DFT results

Au3La (Pmmn, No. 59)
functional: the learned potential PET-MAD, at its own relaxed structure and not DFT's
volume in a learned potential, at its own relaxed structure: 22.60 Å³ per atom
formation energy in a learned potential, at its own relaxed structures: -0.699 eV per atom
energy above rivals in a learned potential, at its own relaxed structures: 31 meV per atom

SnCa3O4 (R3m, No. 160)
functional: the learned potential PET-MAD, at its own relaxed structure and not DFT's
volume in a learned potential, at its own relaxed structure: 14.52 Å³ per atom
formation energy in a learned potential, at its own relaxed structures: -2.671 eV per atom
energy above rivals in a learned potential, at its own relaxed structures: 133 meV per atom

Au2ZnO4 (Pnnn, No. 48)
functional: the learned potential PET-MAD, at its own relaxed structure and not DFT's
volume in a learned potential, at its own relaxed structure: 14.64 Å³ per atom
formation energy in a learned potential, at its own relaxed structures: -0.434 eV per atom
energy above rivals in a learned potential, at its own relaxed structures: 165 meV per atom

Cu2Ge2O5 (C2)
functional: the learned potential PET-MAD, at its own relaxed structure and not DFT's
volume in a learned potential, at its own relaxed structure: 10.48 Å³ per atom
formation energy in a learned potential, at its own relaxed structures: -1.254 eV per atom
energy above rivals in a learned potential, at its own relaxed structures: 123 meV per atom

Mn3Ge4 (P4/mmm, No. 123)
functional: the learned potential PET-OMATPES, at its own relaxed structure and not DFT's
volume in a learned potential, at its own relaxed structure: 16.62 Å³ per atom
formation energy in a learned potential, at its own relaxed structures: -0.041 eV per atom
energy above rivals in a learned potential, at its own relaxed structures: 163 meV per atom

ScGe (scandium monogermanide) (Pm-3m, No. 221)
functional: the learned potential PET-MAD, at its own relaxed structure and not DFT's
volume in a learned potential, at its own relaxed structure: 19.19 Å³ per atom
formation energy in a learned potential, at its own relaxed structures: -0.522 eV per atom
energy above rivals in a learned potential, at its own relaxed structures: 379 meV per atom

V2Ta4N9 (P-4m2, No. 115)
functional: the learned potential PET-OMATPES, at its own relaxed structure and not DFT's
volume in a learned potential, at its own relaxed structure: 9.75 Å³ per atom
formation energy in a learned potential, at its own relaxed structures: -0.974 eV per atom
energy above rivals in a learned potential, at its own relaxed structures: 261 meV per atom

MgRu2Sb (P4/mmm)
functional: the learned potential PET-MAD, at its own relaxed structure and not DFT's
volume in a learned potential, at its own relaxed structure: 15.44 Å³ per atom
formation energy in a learned potential, at its own relaxed structures: -0.109 eV per atom
energy above rivals in a learned potential, at its own relaxed structures: 157 meV per atom

RuSr3Sb3 (P-1, No. 2)
functional: the learned potential PET-MAD, at its own relaxed structure and not DFT's
volume in a learned potential, at its own relaxed structure: 35.88 Å³ per atom
formation energy in a learned potential, at its own relaxed structures: -0.877 eV per atom
energy above rivals in a learned potential, at its own relaxed structures: 132 meV per atom

RuSi2O6 (P-31m, No. 162)
functional: the learned potential PET-MAD, at its own relaxed structure and not DFT's
volume in a learned potential, at its own relaxed structure: 14.56 Å³ per atom
formation energy in a learned potential, at its own relaxed structures: -2.254 eV per atom
energy above rivals in a learned potential, at its own relaxed structures: 152 meV per atom

Cu7Si2 (P-3m1, No. 164)
functional: the learned potential PET-MAD, at its own relaxed structure and not DFT's
volume in a learned potential, at its own relaxed structure: 11.62 Å³ per atom
formation energy in a learned potential, at its own relaxed structures: -0.024 eV per atom
energy above rivals in a learned potential, at its own relaxed structures: 56 meV per atom

AuSiTe (P-3m1, No. 164)
functional: the learned potential PET-MAD, at its own relaxed structure and not DFT's
volume in a learned potential, at its own relaxed structure: 23.96 Å³ per atom
formation energy in a learned potential, at its own relaxed structures: 0.074 eV per atom
energy above rivals in a learned potential, at its own relaxed structures: 155 meV per atom

TiSr2SiO6 (P-1, No. 2)
functional: the learned potential PET-MAD, at its own relaxed structure and not DFT's
volume in a learned potential, at its own relaxed structure: 14.82 Å³ per atom
formation energy in a learned potential, at its own relaxed structures: -3.276 eV per atom
energy above rivals in a learned potential, at its own relaxed structures: 103 meV per atom

VTaGe (Pnma, No. 62)
functional: the learned potential PET-OMATPES, at its own relaxed structure and not DFT's
volume in a learned potential, at its own relaxed structure: 15.17 Å³ per atom
formation energy in a learned potential, at its own relaxed structures: -0.470 eV per atom
energy above rivals in a learned potential, at its own relaxed structures: -40 meV per atom

MgGeAs2 (magnesium germanium arsenide) (I-42d, No. 122)
functional: the learned potential PET-MAD, at its own relaxed structure and not DFT's
volume in a learned potential, at its own relaxed structure: 24.80 Å³ per atom
formation energy in a learned potential, at its own relaxed structures: -0.344 eV per atom
energy above rivals in a learned potential, at its own relaxed structures: 16 meV per atom

TaTiO3 (P21/m, No. 11)
functional: the learned potential PET-MAD, at its own relaxed structure and not DFT's
volume in a learned potential, at its own relaxed structure: 11.38 Å³ per atom
formation energy in a learned potential, at its own relaxed structures: -2.856 eV per atom
energy above rivals in a learned potential, at its own relaxed structures: 63 meV per atom

Ca2C3 (C2/m, No. 12)
functional: the learned potential PET-MAD, at its own relaxed structure and not DFT's
volume in a learned potential, at its own relaxed structure: 17.35 Å³ per atom
formation energy in a learned potential, at its own relaxed structures: -0.207 eV per atom
energy above rivals in a learned potential, at its own relaxed structures: 70 meV per atom

VTaTi2N6 (P-3, No. 147)
functional: the learned potential PET-OMATPES, at its own relaxed structure and not DFT's
volume in a learned potential, at its own relaxed structure: 13.12 Å³ per atom
formation energy in a learned potential, at its own relaxed structures: -1.240 eV per atom
energy above rivals in a learned potential, at its own relaxed structures: 141 meV per atom

Sn2AuNb (Pm, No. 6)
functional: the learned potential PET-MAD, at its own relaxed structure and not DFT's
volume in a learned potential, at its own relaxed structure: 21.18 Å³ per atom
formation energy in a learned potential, at its own relaxed structures: -0.049 eV per atom
energy above rivals in a learned potential, at its own relaxed structures: 97 meV per atom

Ir3Si4 (Pnma, No. 62)
functional: the learned potential PET-MAD, at its own relaxed structure and not DFT's
volume in a learned potential, at its own relaxed structure: 14.51 Å³ per atom
formation energy in a learned potential, at its own relaxed structures: -0.708 eV per atom
energy above rivals in a learned potential, at its own relaxed structures: -9 meV per atom

Ca2Al (I4/mmm)
functional: the learned potential PET-MAD, at its own relaxed structure and not DFT's
volume in a learned potential, at its own relaxed structure: 32.68 Å³ per atom
formation energy in a learned potential, at its own relaxed structures: -0.047 eV per atom
energy above rivals in a learned potential, at its own relaxed structures: 162 meV per atom

In2Mo3O8 (P3m1)
functional: the learned potential PET-MAD, at its own relaxed structure and not DFT's
volume in a learned potential, at its own relaxed structure: 16.08 Å³ per atom
formation energy in a learned potential, at its own relaxed structures: -1.878 eV per atom
energy above rivals in a learned potential, at its own relaxed structures: 59 meV per atom

Al2Se3 (aluminum selenide) (Pnma, No. 62)
functional: the learned potential PET-MAD, at its own relaxed structure and not DFT's
volume in a learned potential, at its own relaxed structure: 24.25 Å³ per atom
formation energy in a learned potential, at its own relaxed structures: -1.015 eV per atom
energy above rivals in a learned potential, at its own relaxed structures: -52 meV per atom
experiment: Al2Se3 (Cc): volume 24.63 Å³/atom (diffraction); Al2Se3 (phase not stated): formation enthalpy -135.5 kcal/mol (298 K, combustion microbomb calorimetry)

La2SbO5 (P1)
functional: the learned potential PET-MAD, at its own relaxed structure and not DFT's
volume in a learned potential, at its own relaxed structure: 16.46 Å³ per atom
formation energy in a learned potential, at its own relaxed structures: -2.909 eV per atom
energy above rivals in a learned potential, at its own relaxed structures: 86 meV per atom

BiLiO2 (P4/nmm, No. 129)
functional: the learned potential PET-MAD, at its own relaxed structure and not DFT's
volume in a learned potential, at its own relaxed structure: 16.77 Å³ per atom
formation energy in a learned potential, at its own relaxed structures: -1.340 eV per atom
energy above rivals in a learned potential, at its own relaxed structures: 263 meV per atom
experiment: BiLiO2 (Ibam): volume 14.51 Å³/atom (diffraction)

ZrInMgN3 (Cmcm, No. 63)
functional: the learned potential PET-MAD, at its own relaxed structure and not DFT's
volume in a learned potential, at its own relaxed structure: 15.99 Å³ per atom
formation energy in a learned potential, at its own relaxed structures: -0.418 eV per atom
energy above rivals in a learned potential, at its own relaxed structures: 706 meV per atom

NiSc2 (Pnma, No. 62)
functional: the learned potential PET-OMATPES, at its own relaxed structure and not DFT's
volume in a learned potential, at its own relaxed structure: 18.74 Å³ per atom
formation energy in a learned potential, at its own relaxed structures: -0.325 eV per atom
energy above rivals in a learned potential, at its own relaxed structures: -5 meV per atom

NbAu7 (Pmmm)
functional: the learned potential PET-MAD, at its own relaxed structure and not DFT's
volume in a learned potential, at its own relaxed structure: 17.87 Å³ per atom
formation energy in a learned potential, at its own relaxed structures: 0.000 eV per atom
energy above rivals in a learned potential, at its own relaxed structures: 57 meV per atom

VLaP2 (I4/mcm, No. 140)
functional: the learned potential PET-OMATPES, at its own relaxed structure and not DFT's
volume in a learned potential, at its own relaxed structure: 21.17 Å³ per atom
formation energy in a learned potential, at its own relaxed structures: -0.947 eV per atom
energy above rivals in a learned potential, at its own relaxed structures: 409 meV per atom

Ga2Sr2Te5 (Pca21, No. 29)
functional: the learned potential PET-MAD, at its own relaxed structure and not DFT's
volume in a learned potential, at its own relaxed structure: 34.69 Å³ per atom
formation energy in a learned potential, at its own relaxed structures: -1.115 eV per atom
energy above rivals in a learned potential, at its own relaxed structures: 53 meV per atom

Au4CuNbAs2 (C2/m, No. 12)
functional: the learned potential PET-MAD, at its own relaxed structure and not DFT's
volume in a learned potential, at its own relaxed structure: 17.69 Å³ per atom
formation energy in a learned potential, at its own relaxed structures: -0.146 eV per atom
energy above rivals in a learned potential, at its own relaxed structures: 96 meV per atom

PdNb2Sc (R-3m, No. 166)
functional: the learned potential PET-MAD, at its own relaxed structure and not DFT's
volume in a learned potential, at its own relaxed structure: 18.68 Å³ per atom
formation energy in a learned potential, at its own relaxed structures: -0.172 eV per atom
energy above rivals in a learned potential, at its own relaxed structures: 293 meV per atom